Calculated properties

compound	symmetry	system	method	remark	result	observed
As1 B1 Ga1 Sb1	R3m, rhombohedral	-	GGA-PBE	doubtful	mean electron mass 0.31 m_e	-
ordered Sn0.5Ge0.5S0.5Se1.5	-	isolated sheet	PET-OMat-S+D3(BJ) (machine-learned potential)	-	lowest optical phonon at the zone centre (negative if imaginary) 66.08 cm⁻¹	-
simple cubic barium bismuthate	-	-	rev-vdW-DF2	-	density of states within about 0.2 eV of the Fermi level 0.163 states/eV per atom	-
Ga1 Ni2 Ru1	Fm-3m, cubic	-	PET-OMat-S (machine-learned potential)	without LO-TO splitting	top optical phonon 199 cm-1	-
vanadyl arsenate	P-1, triclinic	+3% biaxial strain in the (001) plane	PBE+D3(BJ)	-	volume 15.9 Å³/atom	unstrained VAsO5 (P21/c): volume 11.92 Å³/atom (298 K, diffraction)
Na3AsS4	P-421c	+2.4% biaxial strain in the (100) plane, other dimensions held	HSE06@PBE	-	calculated smallest direct gap 2.605 eV	-
theta-aluminum oxide	C2/m, monoclinic	+1.5% biaxial strain in the (001) plane	GGA-PBE	-	energy relative to the unstrained cell 5.267 meV/atom; mean in-plane stress, positive in tension 5.772 GPa	-
In3Al3As3Bi2Sb	Cm	-	GGA-PBE	-	energy of formation -0.10 eV/atom	-
Sc2 Se2 Te1	-	isolated sheet, +3.6% biaxial strain in its plane	r²SCAN	-	ionization energy 6.23 eV	-
Cr3 O7 P1	R3m, rhombohedral	-	MACE-MPA-0 (machine-learned potential)	-	shear modulus (Hill average) 31.02 GPa; Young's modulus (Hill average) 86.70 GPa; elastic constant C11 155.7 GPa; elastic constant C12 124.0 GPa; elastic constant C13 124.2 GPa; elastic constant C33 240.9 GPa	-
TiReTe4	P-6m2	at 2 GPa	LDA	-	net moment 0.00 μB/atom	-
cuprite copper(I) oxide	-	-	GGA-PBEsol	without LO-TO splitting	top optical phonon 659 cm-1	highest zone-centre phonon 605 cm⁻¹ (cuprite, single crystal, infrared reflectance with Kramers-Kronig transformation)
cadmium(II) fluoride	-	isolated sheet, +3.2% uniaxial strain along a shortest lattice vector, other dimensions held	GGA-PBE	doubtful	hole mass (harmonic mean over directions) 2.182 m_e	-
Al4Te2SeS	P3m1	at 0.5 GPa	r²SCAN	-	calculated smallest direct gap 1.701 eV	-
AuGaSe2	P-6m2	-	PBE+D3(BJ)	-	lattice constant a 4.260 Å; lattice constant c 20.49 Å; density 6.568 g/cm³; mean distance to the nearest neighbour 2.527 Å	-
As5 Ga3 In3 P1	Pmm2, orthorhombic	-0.75% uniaxial strain along [001]	r²SCAN	-	energy relative to the unstrained cell 0.314 meV/atom; uniaxial stress, positive in tension -0.508 GPa	-
germanium phosphide	-	isolated sheet	r²SCAN	-	hole mass (harmonic mean over directions) 2.042 m_e	-
sinoite (disilicon dinitride oxide)	-	-	MS2	-	mean electron mass 0.45 m_e	-
ordered GaP0.25As0.5Sb0.25	P1, triclinic	P1 order with 80% unlike pairs	GGA-PBEsol	-	energy relative to the Cm order -3.420 meV/atom	-
I3 In1 Tl2	Cmmm, orthorhombic	at 1.5 GPa	GGA-PBEsol	-	lattice constant a 5.724 Å; lattice constant b 17.18 Å; lattice constant c 4.048 Å; density 7.543 g/cm³; mean distance to the nearest neighbour 3.501 Å; shortest distance from I to its first shell of neighbours 3.497 Å	-
Au3 Cu3 Sn2	Amm2, orthorhombic	-1.5% uniaxial strain along [010]	PET-OMat-S (machine-learned potential)	-	volume 17.4 Å³/atom	-
Ge1 Hf3 O8	P-43m, cubic	-	GGA-PBEsol	-	calculated band gap 4.35 eV	-
Cd2 I1 P1	R3m, rhombohedral	-0.75% biaxial strain in the (0001) plane	GGA-PBEsol	-	lattice constant a 4.308 Å; lattice constant c 22.72 Å; density 5.222 g/cm³; mean distance to the nearest neighbour 2.579 Å; shortest distance from P to its first shell of neighbours 2.436 Å; longest distance from P to its first shell of neighbours 2.491 Å	-
Cu1 F4 P1	R-3m, rhombohedral	-	SevenNet-0 (machine-learned potential)	-	volume 11.9 Å³/atom	-
Se4 Sn1 Zr1	P-3m1, trigonal	-	vdW-DF-C09	-	elastic constant C44 13.87 GPa	-
As1 Ga1 P2 S6	R3, rhombohedral	-	vdW-DF-cx	-	hole mass (harmonic mean over directions) 0.889 m_e	-
ordered Mo0.5W0.5O3	Amm2, orthorhombic	-1.6% biaxial strain in the (001) plane	GGA-PBE	-	volume 14.2 Å³/atom	-
4H-SiC	P63mc	-	GGA-PBE	-	hole mass (harmonic mean over directions) 0.612 m_e	hole mass 1 m_e (4H, 300 K)
Fe2 Ni5	C2/m, monoclinic	-	MEAM (force field)	-	bulk modulus 180 GPa	-
Fe3 Pt1	R-3m, rhombohedral	-	GGA-PBEsol	-	density 11.94 g/cm³; mean distance to the nearest neighbour 2.501 Å; lattice constant a 2.679 Å; lattice constant c 24.35 Å; mean distance from the Fe site to its 12 nearest neighbours 2.599 Å	-
zinc blende cadmium sulphide	-	+3% biaxial strain in the (111) plane	GGA-PBE	-	volume 27.1 Å³/atom	unstrained CdS (F-43m): volume 24.81 Å³/atom (diffraction)
Nb1 S2 Te2 W1	P3m1, trigonal	+0.5% uniaxial strain along [1-100]	GGA-PBE	-	density of states within about 0.2 eV of the Fermi level 0.630 states/eV per atom	-